First-principles data

Hg3Te2S (Imm2)
functional: r2SCAN+rVV10
shear modulus: 13 GPa
Young's modulus: 36 GPa

BeAs2O6 (P42/mnm)
functional: r²SCAN
shear modulus: 144 GPa
Young's modulus: 356 GPa

orthorhombic perovskite BiInO3 (Pna21)
functional: HSE06, on the structure from r2SCANh, of the electrons alone, at long wavelengths
refractive index in HSE06: 2.256
birefringence in HSE06: 0.094

rhombohedral Hf-Ta-Pb-Bi compound Hf3TaPbBi3 (R3)
functional: r²SCAN
formation energy: -0.03 eV per atom

GeO2 (I41/amd), (112) surface
functional: GGA-PBEsol
surface energy: 1.07 J/m²

hexagonal Co2Fe4TeSe5 (P-6m2), (10-13) face
functional: r²SCAN
surface energy: 0.41 J/m²

rhombohedral SrYZr2N4 (strontium yttrium zirconium nitride) (R-3m), spin-orbit: if heavy
functional: r²SCAN
phonon-limited resistivity at 300 K along the best direction: 21.20 μΩ cm
ratio of the highest to the lowest resistivity by direction: 1.17
phonon-limited resistivity at 77 K by Ziman's formula in r2SCAN, with any correction for spin-orbit coupling: 1.43 μΩ cm
rise of the phonon-limited resistivity with temperature at 300 K in r2SCAN, with any correction for spin-orbit coupling: 0.465 % per K
Drude lifetime of the electrons at 300 K in r2SCAN, with any correction for spin-orbit coupling: 11.5 fs
plasma energy in r2SCAN, with any correction for spin-orbit coupling: 4.38 eV

orthorhombic BeGaAsTe (Pmn21)
functional: r2SCAN+rVV10
volume: 22.4 Å³ per atom

cubic Zr3Al2SiN (Fd-3m), (3 3 1) face
functional: r²SCAN
surface energy: 1.69 J/m²

monoclinic AgP2 (silver phosphide) (P21/c), temperature: 300
functional: r2SCAN+rVV10
lattice thermal conductivity along c at 300 K by the Boltzmann equation in r2SCAN: 1.70 W/(m K)
measured: thermal conductivity = 1.2 W/(m K) (polycrystal, 295 K, less the electrons' part, lattice part of the measured thermal conductivity)

Ca2Sc4O7 (P-1)
functional: r²SCAN
volume: 12.4 Å³ per atom

shandite Co3InSnS2
functional: r²SCAN
net magnetic moment: 0.00 μB per atom

orthorhombic ZrW2N4 (zirconium tungsten nitride) (Pnnm), (0 1 0) face
functional: r²SCAN
work function: 2.35 eV

monoclinic HfNb2S9 (hafnium niobium sulfide) (P21/m)
functional: vdW-DF-cx
volume: 18.2 Å³ per atom

hexagonal LiTaW2ON4 (P-6c2), temperature: 300, mass of: Ta, mass: 24.3
functional: Boltzmann equation in r2SCAN, with Ta's mass set to 24.3
mean width of the phonons, as a share of their frequency, at 300 K by the Boltzmann equation in r2SCAN, with one element's mass changed: 1.18 %
share of the heat-carrying phonons' scattering that is by four-phonon collisions at 300 K by the Boltzmann equation in r2SCAN, with one element's mass changed: 5.1 %
free path beyond which half of the heat is carried at 300 K by the Boltzmann equation in r2SCAN, with one element's mass changed: 91.6 nm

cubic Pt4Cu3Ge (platinum copper germanide) (Im-3m)
functional: r²SCAN
volume: 13.7 Å³ per atom

orthorhombic Be3SeS2 (Cmc21), temperature: 300
functional: r²SCAN
lattice thermal conductivity along c at 300 K by the Boltzmann equation in r2SCAN: 53.31 W/(m K)

cubic Rb3LiAg2Si3Te9 (P213)
functional: r2SCAN+rVV10
density: 4.30 g/cm³
energy above competing phases: 97 meV/atom
cohesive energy: 3.09 eV/atom

rhombohedral MgNiO2 (magnesium nickel oxide) (R-3m), temperature: 300, grain: 20
functional: r2SCAN+U
share of the heat-carrying phonons' scattering that is by four-phonon collisions at 300 K by the Boltzmann equation in r2SCAN+U: 6.0 %
free path beyond which half of the heat is carried at 300 K by the Boltzmann equation in r2SCAN+U: 46.8 nm

trigonal TiNb2S6 (titanium niobium sulfide) (P-3m1)
functional: vdW-DF3-opt2
theoretical band gap: 0.00 eV

MoHS (R3m)
functional: r2SCAN, from the Fermi surface
mean plasma frequency: 3.84 eV

rhombohedral CuNbO3 (copper niobium oxide) (R3c)
functional: r2SCAN, an upper bound
depth of the polar well: 1.9 meV per atom
barrier to reversing the polarisation: 1.9 meV per atom

NaMnTe2 (P-3m1)
functional: r²SCAN
bulk modulus: 35 GPa

tetragonal BaGe2As2 (P42mc), temperature: 300
functional: r²SCAN
lattice thermal conductivity in its best direction at 300 K by the Boltzmann equation in r2SCAN: 1.57 W/(m K)
mean lattice thermal conductivity with one isotope of each element at 300 K by the Boltzmann equation in r2SCAN: 1.57 W/(m K)
share of the heat-carrying phonons' scattering that is by four-phonon collisions at 300 K by the Boltzmann equation in r2SCAN: 8.0 %
free path beyond which half of the heat is carried at 300 K by the Boltzmann equation in r2SCAN: 50.7 nm
lattice thermal conductivity along a at 300 K by the Boltzmann equation in r2SCAN: 1.57 W/(m K)
lattice thermal conductivity along b at 300 K by the Boltzmann equation in r2SCAN: 1.57 W/(m K)

As2Te2Se (P21), temperature: 600, bands: hse06, carriers: electrons, doping: 19
functional: strained cells' levels (r2SCAN, without spin-orbit coupling)
electrons' deformation potential: 1.2 eV

orthorhombic Dy2S3 (dysprosium sulfide) (Pnma), gap: G0W0, wavelength: 589, thickness: 500
functional: an independent-particle absorption spectrum (r2SCAN, shifted to G0W0's gap)
remark: 4f levels left out
theoretical height of the onset of absorption above the band gap: 0.55 eV
refractive index at 589 nm: 2.73
birefringence at 589 nm: 0.054

orthorhombic LaBS3 (Pna21)
functional: r²SCAN
shear modulus: 24 GPa
Young's modulus: 63 GPa

monoclinic Li6C3Cl2 (C2/m)
functional: GGA-PBEsol
formation energy: -0.63 eV per atom

hexagonal YWB4 (yttrium tungsten boride) (P6/mmm)
functional: r²SCAN
bulk modulus: 242 GPa

tetragonal Cu3SiS4 (I-42m)
functional: r²SCAN
resistivity at 300 K of a square wire 8 nm wide in r2SCAN, with any correction for spin-orbit coupling: 83.3 μΩ cm
Drude lifetime of the electrons at 300 K in r2SCAN, with any correction for spin-orbit coupling: 12.1 fs
phonon-limited resistivity at 77 K by Ziman's formula in r2SCAN, with any correction for spin-orbit coupling: 8.79 μΩ cm
plasma energy in r2SCAN, with any correction for spin-orbit coupling: 2.61 eV
rise of the phonon-limited resistivity with temperature at 300 K in r2SCAN, with any correction for spin-orbit coupling: 0.387 % per K
ratio of the highest to the lowest resistivity by direction: 1.04

monoclinic Tl4O3 (thallium oxide) (P21/m)
functional: HSE06 with spin-orbit coupling
theoretical band gap: 1.48 eV

BaMgMo3O8 (P63mc)
functional: r2SCAN+U
shear modulus: 46 GPa
Young's modulus: 119 GPa